First-principles data

According to HSE, a phosphorus-on-tellurium substitution (PTe) (3-fold site) in a sheet of GeSb₂Se₂Te₂ (1/8 substitution) has a largest local spin magnetic moment μ_spin of 0.169 μB.

As measured, Pb2FeTaO6 (alloy, R3m) has an ordered moment of 3.08 μB (for Fe, 10 K, neutron powder diffraction). At the AM05 level, cubic Pb₂FeTaO₆ (lead iron tantalate) (#225) (remark: not the ground state) shows a largest local spin magnetic moment μ_spin of 4.023 μB.

According to r²SCAN, orthorhombic O₈Ti₃V (#65) has a largest local spin magnetic moment μ_spin of 0.765 μB.

At the r2SCAN+rVV10 level, a 2D sheet of rhombohedral chromium trichloride (layer count 2) shows a largest local spin magnetic moment μ_spin of 2.701 μB.

At the HSE level, the (010) facet of orthorhombic CrN₅Zr₄ (#71) (9.0 Å thick layer) shows a largest local spin magnetic moment μ_spin of 2.984 μB.

In the lab, MnNaP (P4/nmm) shows an ordered moment of 3.63 μB (for Mn, at 15 K, by neutron diffraction). At the HSEsol level, tetragonal MnNaP (#129) shows a largest local spin magnetic moment μ_spin of 2.574 μB.

According to GGA-PBEsol, orthorhombic O₈Ti₃W (#21) has a largest local spin magnetic moment μ_spin of 0.326 μB.

According to PBE+U, rhombohedral AlBi₂FeO₆ (#146) has a largest local spin magnetic moment μ_spin of 3.885 μB.

According to DFT-LDA, a neutral missing silicon atom (VSi) (site 4 of 4) in trigonal Ge₂Si (#156) (supercell size: 48 atoms) has a largest local spin magnetic moment μ_spin of 0.000 μB.

According to GGA-PBEsol, the (111) surface of L12 Ni3Fe (Pm-3m) (4.0 Å film) has a largest local spin magnetic moment μ_spin of 2.844 μB.

At the GGA-PBE level, the (100) facet of orthorhombic CoMgO₂ (#31) (9.8 Å thick layer) (remark: not the ground state) shows a largest local spin magnetic moment μ_spin of 2.362 μB.

According to GGA-PBE, the (100) facet of orthorhombic GaMn₂Si (#31) (7.7 Å thick layer) has a largest local spin magnetic moment μ_spin of 2.836 μB.

At the SCAN level, β-BaFe₂S₄ shows a largest local spin magnetic moment μ_spin of 3.126 μB.

At the revPBE level, TiHfZrNbO8 (Pmmm) shows a largest local spin magnetic moment μ_spin of 0.275 μB.

According to DFT-LDA, rhombohedral CrGaO₃ (#161) has a largest local spin magnetic moment μ_spin of 3.025 μB.

At the rVV10 level, an antimony-on-molybdenum substitution (SbMo) in trigonal MoS₃SeW (#156) (1/4 substitution) shows a largest local spin magnetic moment μ_spin of 0.207 μB.

At the HSE level, a neutral Al vacancy (site 3 of 4) in Al4As3Bi (P3m1) (32-atom cell) shows a largest local spin magnetic moment μ_spin of 0.169 μB.

According to vdW-DF, a 2D sheet of rhombohedral Bi₂MnSe₂Te₂ (#160) (1 monolayer) has a largest local spin magnetic moment μ_spin of 4.482 μB.

According to GGA-PBEsol, the (001) surface of CoAl (C2/m) (15.5 Å film) has a largest local spin magnetic moment μ_spin of 0.504 μB.

In experiments on BaMnO3 (hexagonal, P63/mmc), the ordered moment is 3 μB (for Mn, 1.8 K). At the r²SCAN level, cubic barium manganite shows a largest local spin magnetic moment μ_spin of 2.399 μB.

At the GGA-PBEsol level, calcite-type chromium(III) borate shows a largest local spin magnetic moment μ_spin of 2.832 μB.

At the r2SCAN+rVV10 level, a 2D sheet of H₂MnO₂ shows a largest local spin magnetic moment μ_spin of 4.560 μB.

At the GGA-PBE level, a 2D sheet of CoCl₂ (cobalt(II) chloride) shows a largest local spin magnetic moment μ_spin of 2.510 μB.

At the r2SCAN+D3(BJ) level, the (100) facet of orthorhombic AlLi₂O₄V (#59) (8.1 Å thick layer) shows a largest local spin magnetic moment μ_spin of 1.447 μB.